YNi3Al4 in Im-3m by r2SCAN meta-GGA → volume 14.9 Å³ per atom
ZnAu in R-3m, superlattice with 2/2 periodicity by DFT (PBEsol) → computed bandgap 0.00 eV [measured: ZnAu (CsCl type, Pm-3m): band gap = 0 eV (a metal, no gap)]
LiZn2ScO4 in I-42m by DFT (PBEsol) → heat of formation -2.18 eV per atom
ordered Mg0.5Cd0.5SiP2 in I-4 by WC → computed bandgap 1.42 eV
V3C2N in Immm by r2SCAN meta-GGA (remark: without LO-TO splitting) → highest-frequency Γ mode without LO–TO splitting 692 cm-1
TiNBr in R-3m, -2% axial strain in the [11-20] direction by DD-RSH-CAM → computed Eg^dir 2.746 eV
WPt2Cu in Pmmm by HSE06 hybrid DFT → computed bandgap 0.00 eV
Sr4SnTe5 in I4/mmm by DFT (PBEsol) → computed bandgap 0.82 eV
stibnite Sb2S3 in Pnma, +2% axial strain in the [001] direction by HSE06+D3 → volume 24.9 Å³ per atom [measured: unstrained Sb2S3 (Pnma): volume = 24.37 Å³/atom (diffraction)]
In3Al2GaSb6 in P31m by DFT (PBEsol) → lowest zone-centre optic mode frequency (negative when imaginary) 33.22 cm-1
Pb2SnBr6 in R-3m, at a pressure of 1 GPa by HSE06 hybrid DFT → computed bandgap 2.76 eV
ordered Mg0.2Hg0.8S0.2Te0.8 in I-4m2, +1.5% biaxial strain parallel to (001), zero out-of-plane strain by r2SCAN meta-GGA → ⟨dNN⟩ 2.786 Å, minimum first-shell distance around Te 2.820 Å, d_max from Te to its first coordination shell 2.871 Å